Calculated properties

With DFT-PBEsol, we obtain for SrLaOs2N4 in I4/mmm, #139 a square-wire resistivity ρ (w = 8 nm, T = 300 K) of 18.6 micro-ohm cm.

Calculations on Bi3Se2S2Cl in C2/m, #12 with strained cells' levels (r²SCAN, without spin-orbit coupling) yield a deformation potential constant E1 for electrons of 3.0 eV.

With DFT (r2SCAN), we obtain for Sc2Mg3Cd3 in P-4m2, #115 a lowest principal value of ρe-ph at 300 K from the r2SCAN functional of 11.73 micro-ohm cm, a resistivity ratio of the least conductive to the most conductive direction at the r2SCAN level of 1.18, a Ziman resistivity ρe-ph at T = 77 K (r²SCAN) of 2.24 micro-ohm cm, a r2SCAN phonon-limited TCR at 300 K of 0.358 % per K, a τ_Drude(300 K) of 19.4 fs and a Drude plasma frequency calculated with r2SCAN of 4.39 eV.

With DFT-PBEsol, we obtain for Y2Pt3Ga in R-3m, #166 a phonon-limited resistivity along the most conductive direction at 300 K of 9.93 micro-ohm cm, a resistivity anisotropy ρ_max/ρ_min of 3.28, a Ziman resistivity ρe-ph at T = 77 K of 3.47 micro-ohm cm, a temperature coefficient of the phonon-limited resistivity at 300 K of 0.35 % per K, a τ_Drude(300 K) of 10.7 fs and an unscreened plasma energy ħω_p calculated with the PBEsol functional of 4.98 eV.

With hybrid DFT (HSE06), we obtain for Tl2SnF6 in P-3m1, #164 a calculated lowest direct bandgap of 5.55 eV.

With HSE06 with spin-orbit coupling, we obtain for Na3TlPt2Se4 in P21 a spin splitting at the bottom of the conduction band with the HSE06 hybrid functional of 29 meV, a valley splitting Δv of the valence band edge at the HSE06 level of 0.000 meV and a difference between the minimum direct gap and the fundamental gap (HSE06+SOC) of 0.24 eV.

With rev-vdW-DF2, we obtain for CsAuCl3 in P4/mbm, #127 a mass per unit volume of 4.94 g/cc, a formation energy with respect to competing phases of 6 meV per atom and a DOS at the Fermi level of 0.10 per eV per atom.

With PET-OMAD, quasi-harmonic to first order (on a structure that the potential relaxed and DFT didn't), we obtain for TiMoP4 in Cm, #8 an orientationally averaged coefficient of linear thermal expansion α at 300 K from a machine-learned interatomic potential of 8.0 10⁻⁶/K, a linear thermal expansivity α averaged over 300–1000 K with a machine-learned force field of 8.9 10⁻⁶/K and an average Grüneisen parameter at 300 K from a machine-learning potential of 1.41.

Calculations on InNbS2 in P-6m2 with phonons alone in r²SCAN, at 300 K yield an electronic mean free path ℓ at T = 300 K calculated with r²SCAN of 5.4 nm.

Calculations on LuGaSeS in R3m with r²SCAN with independent particles and HSE06's gap, where absorption reaches 1 per μm (remark: by direct transitions alone, 1.37 eV above the indirect gap) yield a photon energy at which the absorption coefficient reaches 1 μm⁻¹ of 2.96 eV.

With hybrid DFT (HSE06), we obtain for Sr3CaSi2S8 in P1, #1 a calculated E_gap of 4.0 eV.

Calculations on BiSn2Se3Br in P4/mmm, #123 with r²SCAN+rVV10 yield a formation energy of -0.4 eV atom⁻¹.

Calculations on In2ZrBr6 in Fm-3m, #225 with r²SCAN+rVV10 yield a calculated Kane energy EP of the lowest direct interband transition of 0.00 eV and a calculated absorption onset offset E_onset − Eg of 0.32 eV.

With r²SCAN+rVV10, we obtain for SrIn2P2 in P6_3/mmc, #194 a formation energy of -0.8 eV atom⁻¹.

With linear response in PBEsol, we obtain for BaSrAl2Si2 in Pmm2, #25 an electron-phonon mass enhancement parameter λ of 0.83.

With DFT (r2SCAN), we obtain for titanium nitride (TiN) a V/N of 10 Å³ per atom. Experiment gives it a volume of 9.51 Å³/atom (diffraction).